Calculated properties

intermetallic Cu3ZnGa2 (space group P4/mmm) by DFT-HSE06 => D(E) averaged from about 0.2 eV below to about 0.2 eV above E_F 0.187 states/eV per atom
strontium lutetium oxide (Sr3Lu4O9) (space group R32) by DFT-HSE06 => volume per atom 15.4 A^3/atom
tantalum niobium molybdenum phosphide (Ta2NbMoP4) (space group Pmm2) by SCAN => D(E) averaged from about 0.2 eV below to about 0.2 eV above E_F 0.344 states/eV per atom
LaNbO4 (space group I41/a), +3% uniaxial strain along [001], other dimensions held by DFT (LDA) => calculated minimum vertical band gap 4.216 eV; vs measured: unstrained LaNbO4 (monoclinic fergusonite, C2/c): band gap 4.35 eV (powder, UV-vis diffuse reflectance)
Heusler ScCo2Sn by DFT (LDA) (remark: without LO-TO splitting) => maximum zone-center phonon frequency (no LO-TO splitting) 271 1/cm
intermetallic Co2NiAl3 (space group P4/mmm), same cell size and shape as Co2PtAl3 by DFT-PBEsol (remark: without LO-TO splitting) => maximum zone-center phonon frequency (no LO-TO splitting) 334 1/cm
HgIn4P4S (space group R3m) by DFT-r2SCAN => heat of formation -0.36 eV per atom
barium cobalt copper phosphide (BaCoCuP2) (space group I-4m2) by DFT-PBEsol => D(E) averaged from about 0.2 eV below to about 0.2 eV above E_F 0.788 states/eV per atom, G_VRH 41.63 GPa, modulus of elasticity (Hill average) 106.7 GPa, C11 155.9 GPa, C12 28.82 GPa, C13 64.73 GPa
yttrium scandium silver germanide (YScAg2Ge2) (space group P3m1) by DFT-PBEsol => C33 137.2 GPa, C44 58.24 GPa, ν_H 0.272, polycrystalline longitudinal elastic wave velocity v_l 4.827 km/s, transverse elastic wave velocity in the polycrystal 2.700 km/s, Debye characteristic temperature from elastic data 333.7 K
O1 P2 S2 (space group Cmc21), same cell size and shape as As2OS2 by MACE-MPA-0+D3(BJ) (machine-learned potential) => lowest q = 0 optical phonon frequency ν_opt (minus sign if imaginary) -29.35 1/cm
Cd2 Ge1 S4 (space group I-42m) by TM => calculated bandgap 2.13 eV
intermetallic MgNbOsGa (space group F-43m) by DFT-PBEsol => lowest q = 0 optical phonon frequency ν_opt (minus sign if imaginary) 161.7 1/cm, signed birefringence (n_ε − n_ω) 0.000
Ag4SrAs2 (space group R-3m) by DFT-r2SCAN => heat of formation -0.39 eV per atom
lithium scandium carbide (LiScC) (space group F-43m), uniaxial [111] strain of +2%, laterally clamped by DFT-PBEsol => calculated minimum vertical band gap 0.899 eV
As1 Ga4 P3 (space group P3m1) by DFT-r2SCAN => volume per atom 20.9 A^3/atom
chalcostibite copper antimony disulfide (space group Pnma), under uniaxial strain of +3.6% in the [100] direction by PET-OMat-S (machine-learned potential) => volume per atom 21.6 A^3/atom; vs measured: unstrained CuSbS2 (Pnma): volume 20.69 Å³/atom (diffraction)